Simulation summary

At the DFT (PBEsol) level, Cd₂SnS₂Te in #156 shows a volume of 23 A^3/atom.
According to DFT (r2SCAN), Ti4RhCo3 in P4/mmm has a volume of 14 A^3/atom.
At the MACE-MPA-0 (machine-learned potential) level, Co2PtNi3 in R-3m shows a volume of 12 A^3/atom.
According to hybrid DFT (HSE06), PuZn₂ in #227 has a volume of 20 A^3/atom. Measurements on it find a volume of 19.47 Å³/atom (diffraction).